Computed values

L12 Fe₃Ga, Bi_{Ga}, site fraction 1/8 by DFT (r2SCAN) => substitutional energy 2.47 eV
Sc₂SbS (R3m) by PET-OMAD-S (machine-learned potential) => incompressibility 83 GPa
MgS₂ (R3̄m), (112̄0) surface plane, slab thickness = 7.9 Å by DFT (LDA) => ionisation energy 5.26 eV
ZnIn₂S₄ (zinc thioindate) (P4̄2m) by hybrid DFT (HSE06) => mean atomic volume 24.3 A^3/atom; vs experiment: ZnIn2S4 (R3m): volume 22.65 Å³/atom (diffraction)
Ti₅AlSb₂ (I4/mcm) by DFT (PBEsol) => mean atomic volume 17.4 A^3/atom
BaGaSnSb₃ (P2₁/m) by PET-OMAD-S (machine-learned potential) (remark: doubtful: it relaxed to a cell whose proportions differ from the given one's by over 8%) => Hill-averaged shear modulus G_H 9.91 GPa, Hill-averaged Young's modulus 26.47 GPa, Poisson's ratio (Hill) 0.335, longitudinal wave velocity of the polycrystalline aggregate 2.548 km/s, polycrystalline transverse sound velocity 1.268 km/s, Debye temperature from elastic constants 134.8 K
Hf₃Ta₂NbC₆ (Pmm2), N_{C} (site 2 of 6), dopant: N, 8.33% by DFT (r2SCAN) => N(E) within ~0.4 eV of E_F 0.215 states/eV per atom
IrNiGe₂Si₂ (R3̄m), V_{Ni}×, relative to the pure elements, supercell of 24 atoms by DFT (PBEsol) => E_f 1.98 eV
vacancy-ordered double perovskite cesium hexabromotellurate(IV) by BEEF-vdW => theoretical maximum bandgap in the neighbourhood of the Fermi energy 2.125 eV, theoretical energy gap between occupied and unoccupied states 2.125 eV; vs experiment: optical gap 1.9 eV (powder, absorption edge)
post-perovskite MgGeO3 (Cmcm), Sn substituting for Mg, 1 in 6 by DFT (LDA) (remark: doubtful: it includes the strain energy of another functional's geometry) => substitutional energy 5.10 eV
Pd₇Au₆Sn₃ (P4/mmm) by DFT (r2SCAN) => N(E) within ~0.4 eV of E_F 0.348 states/eV per atom
TiNb₃Co₇Cu (Cm), V_{Nb}× (next to 9 Co, 3 Cu, 3 Nb and 1 Ti), 36-atom supercell by DFT (PBEsol) => N(E) within ~0.4 eV of E_F 1.310 states/eV per atom
HgZn₃Se₂Te₂ (R3m) by DFT (r2SCAN) => lattice constant a 4.238 Å, cell length c 42.01 Å
Au₄Ag₇Sb (C2/m) by MS1 (remark: doubtful: it includes the strain energy of another functional's geometry) => formation energy -0.04 eV atom⁻¹
VAl₁₂ (Im3̄), (001) surface plane, slab thickness = 7.5 Å by hybrid DFT (HSE06) => workfunction 4.20 eV
BaSrSnGeN₄ (I4̄) by DFT (r2SCAN) => electron band mass 0.30 m₀
Pb2TiRuO6 (Pm) by DFT (LDA) (remark: doubtful: it includes the strain energy of another functional's geometry) => mixing energy relative to PbRuO₃ and PbTiO₃ in the P21/m structure 33.89 meV/atom
Nb₂W₂CN₃ (P3m1) by DFT (PBEsol) => N(E) within ~0.4 eV of E_F 0.268 states/eV per atom
Hf₂Ni₂Sn (P4₂/mnm), (100) surface plane, slab thickness = 10.5 Å by hybrid DFT (HSE06) => N(E) within ~0.4 eV of E_F 0.481 states/eV per atom
Sr₄Pt₂Cd₆Al₇Ga (I4̄2m) by hybrid DFT (HSE06) => theoretical band gap 0.00 eV
CrFe₅Ni₆ (C2/m), (100) surface plane, slab thickness = 18.2 Å by BEEF-vdW (remark: doubtful: it includes the strain energy of another functional's geometry) => surface energy per unit area 2.13 J m⁻²
CeGaO₃ (cerium gallate) (Pnma) by DFT (r2SCAN) => largest atomic spin magnetic moment 0.969 Bohr magnetons
NbNiAl2 (I-4m2), (100) surface, 3.8 Å film by hybrid DFT (HSE06) => N(E) within ~0.2 eV of E_F 0.262 states/eV per atom
FePt2Ni (I-4m2), (100) surface, 7.4 Å film by r2SCAN+rVV10 => net magnetization 1.24 Bohr magnetons per atom